Computed values

| formula | space group | system | method | remark | theoretical bandgap energy [eV] | experimental value |
|---|---|---|---|---|---|---|
| Cs4Sn3PbSb4 | P3m1 | -2.4% biaxial strain in the (10-10) plane | evGW@r²SCAN | doubtful: the step to a band edge, which was taken from another method's bands, may not hold here | 0.32 | - |
| alpha-germanium monotelluride | R3m, rhombohedral | +3.6% shear strain between [11-20] and [1-100] | DFT-HSE06 | - | 0.44 | unstrained GeTe (R3m): optical gap 0.5 eV |
| ZnZr$_3$ | Pmm2, orthorhombic | - | r²SCAN+SOC | - | 0.00 | - |
| AgHg$_2$AlS$_4$ | I$\bar{4}$2m, tetragonal | - | DFT-HSE06 | - | 1.58 | - |
| Rb$_2$CaCl$_2$I$_2$ | I4/mmm, tetragonal | - | DFT (LDA) | - | 4.06 | - |
| PtCu3 | Pm-3m | +3% uniaxial strain along [110], other dimensions held | WC | - | 0.00 | unstrained PtCu3 (ordered L1_2, Pm-3m): band gap 0 eV (metallic, no gap) |
| Sr$_2$TlInBrCl$_5$ | P1, triclinic | - | DFT (LDA) | - | 3.52 | - |
| RbCsAg$_3$AuSb$_2$ | Cm, monoclinic | - | DFT-HSE06 | - | 1.42 | - |
| Mg2SnGeO6 | R3 | - | DFT-PBEsol | - | 3.17 | - |
| LuOsSi3 | I4mm | - | HSEsol+SOC | - | 0.00 | - |
| In$_2$PdNi | P4/mmm, tetragonal | +6.75% shear strain between [001] and [100] | r²SCAN+SOC | - | 0.00 | - |
| LiGaSe$_2$ (LGSe) | P$\bar{4}$m2, tetragonal | - | PBE0 | - | 3.03 | LiGaSe2 (Pna21): band gap 3.13 eV (295 K, optical transmittance) |
| Al2CO | R-3m | +2.25% biaxial strain in the (10-10) plane, other dimensions held | DFT-r2SCAN | - | 0.93 | - |
| alpha-SnO | P4/nmm | - | DFT (LDA) | - | 0.00 | band gap 0.7 eV |
| Zr4GaSnN2 | P-6m2 | - | SCAN+rVV10 | - | 0.00 | - |
| Hf3SeS5 | R3 | - | HSE06+D3(BJ) | - | 1.45 | Hf3SeS5 (alloy, P-3m1): band gap 1.73 eV (300 K, optical absorption edge) |
| MgSc2HfO6 | R-3 | - | DFT-r2SCAN | - | 5.21 | - |
| K2MnI5Br | I4mm | - | DFT-HSE06 | - | 0.00 | - |
| LaHCl$_2$ | R3m, rhombohedral | - | DD-r²SCANH | - | 6.97 | - |
| TiAs$_2$S$_6$ | R3, rhombohedral | -0.75% biaxial strain in the (0001) plane | r²SCANh+SOC | - | 2.08 | - |
| MgB$_2$SeS$_3$ | Cm, monoclinic | +0.75% biaxial strain in the (100) plane | DFT-HSE06 | - | 2.80 | - |
| TiTa$_2$Si$_2$ | P4/mbm, tetragonal | - | r²SCAN+rVV10 | - | 0.00 | - |
| MoAl | Cmcm, orthorhombic | - | HISS | - | 0.00 | - |
| AgAuS$_2$ | C2/m, monoclinic | +2% uniaxial strain along [100], other dimensions held | HSE06+D3(BJ) | doubtful | 0.68 | - |